Calculated properties

According to vdW-DF3-opt2, Sc$_{3}$ZrCu$_{2}$ [P4/mmm] (+2.4% biaxial strain in the (001) plane) has a near-Fermi-level density of states (DOS, window half-width ≈ 0.2 eV) of 0.910 states/eV per atom and a ⟨σ$_{∥}$⟩ (tension positive) of 3.167 GPa.
When CuPt (hongshiite, R-3m) is measured, the density is 15.63 g/cm³. At the r2SCAN level, CuPt [P4/mmm] shows a D$_{calc}$ of 15.94 g cm⁻³, an average nearest-neighbor distance ⟨d$_{NN}$⟩ of 2.637 Å, a unit cell dimension a of 2.752 Å, a c-axis lattice parameter of 3.559 Å and an avg. NN distance at the Cu site (12 neighbors) of 2.675 Å.
According to PBEsol, TaIrSi [F$\bar{4}$3m] has a lowest Γ-point phonon frequency excluding acoustic modes (imaginary reported as negative) of 202.3 cm⁻¹, an average high-frequency dielectric constant of 17.71, an average lattice thermal conductivity at room temperature of 53.31 W/(m K), an isotopically pure lattice thermal conductivity κ$_{pure}$ at room temperature, averaged over x, y and z of 53.84 W/(m K), a polarization-averaged long-wavelength refractive index of 4.209 and a linear birefringence (e-ray index minus o-ray index) of 0.000.
At the PBEsol level, Ca3In2Sn [Cmmm] (remark: without LO-TO splitting) shows a highest phonon wavenumber at q = 0 (without LO–TO splitting) of 194 cm⁻¹.
At the AM05 level, Hf$_{2}$As$_{2}$Se [P$\bar{3}$m1] (remark: without LO-TO splitting) shows a highest phonon wavenumber at q = 0 (without LO–TO splitting) of 220 cm⁻¹.
According to r2SCAN, MgLa3O [Pm-3m] (remark: doubtful) has a near-Fermi-level density of states (DOS, window half-width ≈ 0.2 eV) of 0.659 states/eV per atom.
At the r2SCAN level, Pt8NiPd [P4/m] (+0.8% biaxial strain in the (001) plane) (remark: without LO-TO splitting) shows a highest phonon wavenumber at q = 0 (without LO–TO splitting) of 196 cm⁻¹.
At the rev-vdW-DF2 level, GaBNAs [P-6m2] (at 1 GPa) shows an atomic volume of 16 Å^3/atom.
At the r2SCAN+rVV10 level, Tl2ICl [Amm2] (-1% biaxial strain in the (001) plane) (remark: without LO-TO splitting) shows a highest phonon wavenumber at q = 0 (without LO–TO splitting) of 99 cm⁻¹.
At the r2SCAN level, ordered Cs$_{0.25}$K$_{0.25}$Rb$_{0.5}$LiTe [I4mm] (+1.5% biaxial strain in the (001) plane) shows a lowest Γ-point phonon frequency excluding acoustic modes (imaginary reported as negative) of 52.35 cm⁻¹, an average high-frequency dielectric constant of 4.122, a polarization-averaged long-wavelength refractive index of 2.030 and a linear birefringence (e-ray index minus o-ray index) of -0.077.
At the r2SCAN level, Y$_{2}$ZrScSn$_{4}$ [Cm] shows a mean Sc–neighbor distance (9 nearest neighbors) of 3.245 Å and a mean Zr–neighbor distance (9 nearest neighbors) of 3.235 Å.
At the PET-MAD-S 1.6 (machine-learned potential) level, AgAuCuTaTe$_{4}$ [P222] shows an atomic volume of 30 Å^3/atom.
At the PBEsol level, ordered Hg$_{0.4}$Zn$_{0.6}$S$_{0.4}$Te$_{0.6}$ [R3m] (+3% shear strain between [1-100] and [11-20]) shows a calculated electronic band gap of 0.0 eV.
According to PBEsol, Li$_{2}$ZnSnSeTe$_{3}$ [Cm] has an electron effective mass m* of 0.21 m₀.
At the r2SCAN level, ordered Mg$_{0.25}$Cd$_{0.5}$Hg$_{0.25}$Se [I$\bar{4}$2m] shows a lowest Γ-point phonon frequency excluding acoustic modes (imaginary reported as negative) of 33.77 cm⁻¹.
Measurements on AgAlS2 (I-42d) find a band gap of 3.13 eV (single crystal, room-temperature gap). At the N12 level, chalcopyrite AgAlS2 [I-42d] shows a calculated electronic band gap of 2.4 eV.
According to r2SCAN, RbLiCd$_{3}$O$_{4}$ [Cm] has an electron effective mass m* of 0.26 m₀.
According to LDA, BaCdOSe [P6$_{3}$mc] (+1.5% biaxial strain in the (0001) plane) has a static dielectric constant ε$_{0}$ of 12.
According to r2SCAN, ordered ZrTa$_{0.5}$Nb$_{0.5}$Ge [P$\bar{4}$m2] has a D$_{calc}$ of 8.922 g cm⁻³, an average nearest-neighbor distance ⟨d$_{NN}$⟩ of 2.770 Å, a unit cell dimension a of 3.851 Å, a c-axis lattice parameter of 7.550 Å and an avg. NN distance at the Zr site (5 neighbors) of 2.827 Å.
According to PBEsol, zincblende MgTe (+1% uniaxial strain along [110]) has a lowest Γ-point phonon frequency excluding acoustic modes (imaginary reported as negative) of 236.2 cm⁻¹, an average lattice thermal conductivity at room temperature of 11.29 W/(m K) and an isotopically pure lattice thermal conductivity κ$_{pure}$ at room temperature, averaged over x, y and z of 11.64 W/(m K).
As measured, ScAlO3 (Pnma) has a volume of 9.30 Å³/atom (diffraction). According to MACE-MPA-0 (machine-learned potential), ScAlO3 [P21/m] has an atomic volume of 12 Å^3/atom.
At the HSE06+BSE level, CsKBr2 [R-3m] (at 3 GPa) shows a lowest direct exciton binding energy of 0.690 eV, a lowest bright exciton energy of 5.163 eV and a n(589 nm) with excitonic effects of 1.850.
According to r2SCAN, LaZn2HgSi [I4mm] has a lowest Γ-point phonon frequency excluding acoustic modes (imaginary reported as negative) of 61.80 cm⁻¹.
At the r2SCAN level, Zr2AgAl [P4/mmm] (+0.5% uniaxial strain along [110]) shows a lowest Γ-point phonon frequency excluding acoustic modes (imaginary reported as negative) of 110.0 cm⁻¹.
At the LDA level, HgP$_{2}$ [Pna2$_{1}$] (remark: doubtful: it includes the strain energy of another functional's geometry) shows a formation energy from the elements of 0.0 eV per atom.
At the LAK level, Pb$_{4}$CdSnTe$_{6}$ [P$\bar{3}$m1] (remark: doubtful: it includes the strain energy of another functional's geometry) shows a formation energy from the elements of -0.4 eV per atom.
At the r2SCAN+D3(BJ)-ATM level, In$_{2}$HfO$_{5}$ [Cmcm] shows a calculated electronic band gap of 3.1 eV.
According to PET-MAD-S 1.6 (machine-learned potential), ordered In$_{0.5}$Ga$_{0.5}$Sb$_{0.75}$As$_{0.25}$ [P3m1] (remark: without LO-TO splitting) has a highest phonon wavenumber at q = 0 (without LO–TO splitting) of 222 cm⁻¹.
According to PET-OMat-S (machine-learned potential), MgIr$_{3}$ [Imm2] (at 3 GPa) has a lowest Γ-point phonon frequency excluding acoustic modes (imaginary reported as negative) of 127.7 cm⁻¹.
At the HSE06 level, ordered NaAuSe$_{1.5}$S$_{0.5}$ [Amm2] shows an atomic volume of 24 Å^3/atom.
At the PBEsol level, Rb2TaNbO6 [Amm2] shows an atomic volume of 13 Å^3/atom.
At the rVV10 level, ZnBiI [Cmcm] (+1.6% uniaxial strain along [001]) shows an atomic volume of 37 Å^3/atom.